Computed values

FeLaC₂ [Amm2, no. 38] by r2SCAN → bulk elastic modulus 129 GPa
AlGaH₄SeSBrCl₅ [P1, no. 1] by r²SCAN+rVV10 → bulk elastic modulus 10 GPa
B₃AsSe₂ [P-3m1, no. 164] by r²SCAN+rVV10 → bulk elastic modulus 59 GPa
P₄S₆ (tetraphosphorus hexasulfide) [P2₁/c, no. 14] by r²SCAN+rVV10 → bulk elastic modulus 12 GPa
SnWO4 [P21/c] by r2SCAN → bulk elastic modulus 241 GPa; vs experiment: SnWO4 (Pnna): bulk modulus = 73.6 GPa (synchrotron powder XRD in a diamond-anvil cell)
CdAg₂SiTe₃S [Cm, no. 8] by r²SCAN+rVV10 → bulk elastic modulus 47 GPa
Li3Ti5Co3Ni2Ge5 [C2] by r²SCAN+rVV10 → bulk elastic modulus 156 GPa
NaH (sodium hydride) [F-43m, no. 216] by r2SCAN → bulk elastic modulus 18 GPa; vs experiment: NaH (Fm-3m): bulk modulus = 19.4 GPa (powder, high-pressure X-ray diffraction)